Q: What does PBE+D3(BJ) give for Nb2S2TeSe (space group R3m, No. 160) (-0.75% (0001) biaxial strain)?
A: The a-axis length is 3.397 Å, the unit-cell parameter c is 73.82 Å, the density is 6.165 g/cm³, the avg. NN distance rNN is 2.532 Å, the shortest Se–X distance (X in the first shell) is 2.607 Å and the longest Se bond length in the first coordination shell is 2.609 Å.

Task: estimate the DFT (r2SCAN) result for Ti4CN3 (space group C2/m) (+0.75% biaxial strain in the (001) plane).
Answer: a-axis length 10.08 Å, length of lattice vector b 3.034 Å, unit-cell parameter c 5.199 Å, density 5.207 g/cm³, avg. NN distance rNN 2.122 Å and shortest C–X distance (X in the first shell) 2.111 Å

Task: estimate the DFT (LDA) result for InAl2As3 (space group P3m1, No. 156).
Answer: a-axis length 4.082 Å, unit-cell parameter c 10.01 Å, density 4.525 g/cm³ and avg. NN distance rNN 2.466 Å

Task: estimate the DFT-PBEsol result for GaAlO3 (space group P2_1, No. 4) (ε_[100] = -0.75%, uniaxial).
Answer: a-axis length 5.572 Å, length of lattice vector b 5.013 Å, unit-cell parameter c 5.669 Å, density 3.478 g/cm³, avg. NN distance rNN 1.746 Å and shortest O–X distance (X in the first shell) 1.699 Å

Q: What does PBE+D3(BJ) give for W4Se5Te3 (space group Cm) (+0.8% biaxial strain in the (100) plane)?
A: The a-axis length is 26.97 Å, the length of lattice vector b is 3.386 Å, the unit-cell parameter c is 5.859 Å, the density is 9.622 g/cm³, the avg. NN distance rNN is 2.588 Å and the shortest Se–X distance (X in the first shell) is 2.532 Å.

Q: What does DFT-PBE give for HfSn2SiO8 (space group C2/m, No. 12)?
A: The a-axis length is 9.241 Å, the length of lattice vector b is 6.238 Å, the unit-cell parameter c is 4.733 Å, the density is 6.962 g/cm³, the avg. NN distance rNN is 1.922 Å and the β (conventional cell) is 90.52 °.

Task: estimate the DFT (r2SCAN) result for H4MgO2Cl2 (space group C2/m, No. 12) (remark: doubtful).
Answer: a-axis length 7.325 Å, length of lattice vector b 8.455 Å and β (conventional cell) 99.36 °
Experiment gives it a = 7.389, b = 8.55, c = 3.649 Å (powder, on the paper's own axes).

Q: What does DFT-PBE give for a sheet of ZrSnSe4?
A: The a-axis length is 3.783 Å, the length of lattice vector b is 6.780 Å, the avg. NN distance rNN is 2.717 Å, the vertical distance between the top and bottom atoms is 3.205 Å, the shortest Se–X distance (X in the first shell) is 2.705 Å and the longest Se bond length in the first coordination shell is 2.809 Å.